Simulation summary

With PBEsol, we obtain for the (010) surface of ZrTiO4 (P21/m) (5.8 Å film) a calculated min. direct gap of 4.030 eV. In the lab, bulk ZrTiO4 (alloy, Pbcn) shows a band gap of 3.65 eV (diffuse reflectance at room temperature).